Calculated properties

crystal; space group; system; functional; remark; result; lab value
Al₄ZrHfO₁₀; Amm2; -; GGA-PBEsol; -; mean atomic volume 11.1 Å³ per atom; -
caesium hexafluorouranate(V) (CsUF₆); R-3; -; optPBE-vdW; -; magnetic moment per atom 0.12 μB/atom; -
Cd2Zn3S3Se2; R-3m; -; HSE; doubtful; calculated direct gap Eg,dir 0.821 eV; -
Ca₄As₂ClI; R-3m; R-3m chemical order, 20% hetero-pairs; MACE-MPA-0 (machine-learned potential); -; E_form -1.41 eV atom⁻¹; -
La₂Ir₄Si₄ON; P4/mmm; -; HSE; doubtful: it includes the strain energy of another functional's geometry; E_form -1.45 eV atom⁻¹; -
C6Al2Cl10N2Se4; P-1; -; PET-MAD-S 1.6+D3(BJ) (machine-learned potential); without LO-TO splitting; top zone-centre optical mode 1386 cm-1; -
Cd2GeSe4; I-42m; -; TASK; -; calculated direct gap Eg,dir 2.704 eV; -
TiGaH₆; R-3m; -; r²SCAN; -; bulk elastic modulus 105 GPa; -
YbPt₅; Cm; -; GGA-PBEsol; doubtful; density of states within about 0.4 eV of the Fermi energy 0.936 states/eV per atom; -
In₂SnS; Pmn2₁; lattice parameters set to In₂SnSe values; HSE; -; density of states within about 0.2 eV of the Fermi energy 0.084 states/eV per atom; -
tungsten monocarbide (WC); F-43m; -; HSE; doubtful: it includes the strain energy of another functional's geometry; ΔE relative to P4/nmm 310.2 meV per atom; -
purple plague (gold dialuminide); Fm-3m; +2% isotropic strain within the (111) plane; HSEsol; -; "density of states within about 0.2 eV of the Fermi energy 0.265 states/eV per atom; average electron speed at the Fermi level 12.31 10⁵ m/s"; -
Zr₃TiC₂Ge₂; P3m1; -; GGA-PBEsol; -; "second-order elastic constant C33 268.5 GPa; second-order elastic constant C44 110.7 GPa; Poisson's ratio from the Hill-averaged bulk and shear moduli 0.247; longitudinal wave velocity of the polycrystalline aggregate 6.537 km/s; vt (polycrystal) 3.788 km/s; θD from elastic constants 503.5 K"; -
TiCoNiZn; F-43m; -; GGA-PBEsol; without LO-TO splitting; top zone-centre optical mode 268 cm-1; -
MgBeSi₂As₄; I-4; (001) plane strained biaxially by -3%, remaining dimensions unchanged; r²SCAN; -; calculated direct gap Eg,dir 1.396 eV; -
LuFeC₂; P4/nmm; -; r2SCAN+rVV10; -; E_form -0.32 eV atom⁻¹; -
KLi3H4Se4; P2; -; HSE; -; calculated direct gap Eg,dir 3.683 eV; -
FeAl6Ge2; P-62m; -; AM05; -; mean atomic volume 15.7 Å³ per atom; -
V₃Zn; Pm-3m; -; PET-OMat-S (machine-learned potential); -; "second-order elastic constant C11 141.5 GPa; second-order elastic constant C12 163.3 GPa; second-order elastic constant C44 75.18 GPa"; -
La₂PdCuGe₂; P-6m2; lattice parameters set to La₂NiCuGe₂ values; r²SCAN; doubtful: the average over energy may be far from the value at the Fermi level itself, and can even change the other way; density of states within about 0.2 eV of the Fermi energy 0.346 states/eV per atom; -
CrB-type vanadium monoboride; -; -4.5% uniaxial deformation along [010]; r²SCAN; -; mean atomic volume 8.7 Å³ per atom; unstrained VB (Cmcm): volume = 9.43 Å³/atom (diffraction)
HfTaTi2O8; C2/m; -; r²SCAN; -; "density of states within about 0.4 eV of the Fermi energy 0.240 states/eV per atom; spin polarisation of the electronic states near the Fermi level 80.04 %; highest spin magnetic moment among all atomic sites 0.431 μ_B"; -
In₄BiAs₂Sb; C222; C222-type ordering; PBE0; doubtful: it includes the strain energy of another functional's geometry; ΔE relative to the P-4m2 configuration 0.848 meV per atom; -
Rh5Pt; P-62m; -; GGA-PBEsol; -; bulk elastic modulus 292 GPa; -
VRh3; Pm-3m; +1.6% biaxial strain in the (111) plane; GGA-PBEsol; -; mean atomic volume 13.6 Å³ per atom; unstrained VRh3 (Pm-3m): volume = 13.66 Å³/atom (diffraction)
Au₅Si; Amm2; -; r²SCAN; -; E_form 0.14 eV atom⁻¹; -
GdSc₂ZnN; P4/mmm; -; LDA (VWN); -; calculated energy band gap 0.00 eV; -
RuPt₂Ni₂Si₅; P4mm; -; GGA-PBEsol; -; E_form -0.39 eV atom⁻¹; -
TlTeS; P2₁/c; -; GGA-PBEsol; -; "reflectivity R(λ = 589 nm) 52.11 %; index of refraction at 589 nm 3.643; imaginary refractive index (589 nm) 2.978; index of refraction at 193 nm 1.500; imaginary refractive index (193 nm) 1.843"; -
Ta₃Cr₇FeAl; P3m1; -; AM05; doubtful: it includes the strain energy of another functional's geometry; E_form -0.13 eV atom⁻¹; -
C₁₅H₁₀O₂; P-1; under 2 GPa; optB86b-vdW; -; calculated direct gap Eg,dir 1.488 eV; -
Fe₅Ni₃; I4/mmm; -; r²SCAN; -; magnetic moment per atom 2.11 μB/atom; Fe0.625Ni0.375 (alloy): saturation moment per atom = 1.914 μB (2 K, mean moment, mainly fcc)